crystal & symmetry & system & theory & volume [Å³/atom] & experimental value \\
\hline
α-NiS & P6$_3$/mmc, hexagonal & -2.4% uniaxial deformation along [1$\bar{1}$00] & DFT (r2SCAN) & 13.1 & unstrained NiS (P63/mmc): volume 13.71 Å³/atom (300 K, diffraction) \\
Heusler ZrCu2Al & Fm-3m & - & DFT-LDA & 14.3 & - \\